Calculated properties

Compound  Symmetry  Method  Calculated bandgap [eV]  experimental value
BaAl4O7  Pnma  HSE06  6.10  -
LiSCN  Pnma  HSE06  4.57  -
ZrV2O6F2  C2/m  HSE06  4.16  -
Co$_{2}$LiO$_{4}$  P2/m  HSE06  2.41  -
RbClF$_{4}$  P4/m  r2SCAN  3.98  -
VBe$_{2}$N$_{3}$  Cmc2$_{1}$  evGW0  3.27  -
Th$_{2}$Ac$_{2}$O$_{6}$Te  I4/mmm  DD-r2SCANH with spin-orbit coupling  3.35  -
Pt$_{2}$AcSrP$_{2}$  P2$_{1}$  r2SCAN  0.00  -
orthorhombic GaLaO$_{3}$  Pnma  HSE06  5.45  band gap 4.4 eV
PdBaH$_{4}$  Immm  HSE06  2.89  -
HfCaCs$_{2}$O$_{4}$  I$\bar{4}$  HSE06  4.84  -
IrSbS  Pca2$_{1}$  r2SCAN  1.31  -
Rh$_{2}$FeTi  Fm$\bar{3}$m  r2SCAN  0.00  -
Hg$_{3}$AgTe$_{3}$I  Amm2  r2SCAN  0.00  -
PbSr$_{2}$Se$_{3}$  I4/mmm  an optimally tuned hybrid with spin-orbit coupling  1.58  -
Zr3CS2  R-3m  PBEsol  0.00  -